DFT results

formula & space group & case & method & remark & net magnetic moment μ [μB per atom] & experiment \\
\hline
(001)-oriented FeZn$_2$ surface & I4$_1$/amd & 10.9-Å-thick slab & DFT (r2SCAN) & - & 0.87 & - \\
(010)-oriented LiMnF$_4$ surface & P2$_1$/c & 9.3-Å-thick slab & HSEsol & - & 0.67 & - \\
(11$\bar{2}$0)-oriented SrCoAsO$_6$ surface & P312 & 9.7-Å-thick slab & PBEsol+U & - & 0.22 & - \\
CoNi$_2$Pd$_4$Sb & P4/mmm & - & DFT (r2SCAN) & - & 0.49 & - \\
EuH$_2$ & Pnma & - & PBEsol+U+SOC & - & 2.32 & - \\
ordered Ba$_{0.5}$Sr$_{0.5}$Co$_2$O$_3$ & C2/m & - & HISS & - & 0.33 & - \\
Mn$_3$V$_9$Si$_4$ & Pm$\bar{3}$m & - & DFT (PBEsol) & doubtful & 0.03 & - \\
Pr2BiO2 & I4/mmm & (100) surface, 5.9 Å film & DFT (PBEsol) & - & 0.81 & - \\
(110)-oriented CsFe$_2$Se$_3$ surface & Cmcm & 22.1-Å-thick slab & DFT (r2SCAN) & - & 0.83 & - \\
BaMn2C2 & I4/mmm & - & DFT-LDA & - & 0.30 & - \\
CoNi2Al2 & - & (10-11) film, about 9 Å thick (on the ordered crystal's own axes), with Si for the outermost Al & DFT (r2SCAN) & - & 0.24 & - \\
KLa$_2$MnO$_5$ & Immm & - & HISS & - & 0.44 & - \\
CrPt$_5$ & P4/mmm & - & DFT (PBEsol) & - & 0.07 & - \\
(100)-oriented MnGe$_4$Se$_5$ surface & I4 & 8.7-Å-thick slab & DFT (r2SCAN) & - & 0.50 & - \\
MnFe2Ga & Immm & (010) surface, 4.0 Å film & hybrid DFT (HSE06) & - & 2.45 & - \\
(100)-oriented Pd$_2$Ni surface & I4/mmm & 4.1-Å-thick slab & DFT (r2SCAN) & - & 0.60 & - \\
IrNiCuAl & - & (110) film, thickness of about 8 Å, with substitution of the outermost Al by Co & DFT (r2SCAN) & - & 0.51 & - \\
FeCo$_6$Ga$_3$ & P2$_1$/m & - & hybrid DFT (HSE06) & - & 1.24 & - \\
(110)-oriented Fe$_4$NiAl$_5$ surface & P4/mmm & 8.1-Å-thick slab & BEEF-vdW & - & 0.51 & - \\
(11$\bar{2}$0)-oriented ordered MnAs$_{0.5}$Sb$_{0.5}$ surface & P$\bar{6}$m2 & 5.6-Å-thick slab & hybrid DFT (HSE06) & - & 2.00 & - \\
Ti$_2$TaAlIr$_4$Co$_8$ & Fmm2 & - & DFT (r2SCAN) & - & 0.61 & - \\
PuCu$_2$Si$_2$ & I4/mmm & - & DFT (r2SCAN) & not the ground state & 1.01 & - \\
Cs$_2$KMoBr$_3$Cl$_3$ & Fmm2 & - & LDA+SOC & - & 0.30 & - \\
Fe6Co5Ni & P-3m1 & (10-10) surface, 3.4 Å film & PBEsol+SOC & - & 2.18 & - \\
MnAu2Sn6 & Immm & - & DFT (PBEsol) & - & 0.29 & - \\
Fe$_2$NiGa & I4/mmm & - & BEEF-vdW & - & 1.15 & Fe2NiGa (inverse Heusler, Hg2CuTi type, F-43m): saturation moment per atom = 1.222 μB (SQUID magnetometry) \\
Co$_3$Al & P$\bar{6}$m2 & - & PBEsol+SOC & - & 0.98 & - \\
ZrMnPt2 & I-4m2 & - & hybrid DFT (HSE06) & - & 0.98 & - \\
TiCo$_2$Ge & Fm$\bar{3}$m & - & hybrid DFT (HSE06) & - & 0.50 & saturation moment per atom = 0.485 μB (L2_1 Heusler, 5 K, SQUID magnetometry) \\
(001)-oriented Al$_2$V$_2$O$_7$ surface & C2/c & 4.8-Å-thick slab & DFT (PBEsol) & - & 0.18 & - \\
(11$\bar{2}$0)-oriented PtPd$_2$Ni$_4$ surface & R3m & 5.3-Å-thick slab & DFT (r2SCAN) & - & 0.66 & - \\
Mn$_3$Sb & - & (111) film, thickness of about 9 Å, with substitution of the outermost Mn by Fe & rMS-RPBEl & - & 1.69 & - \\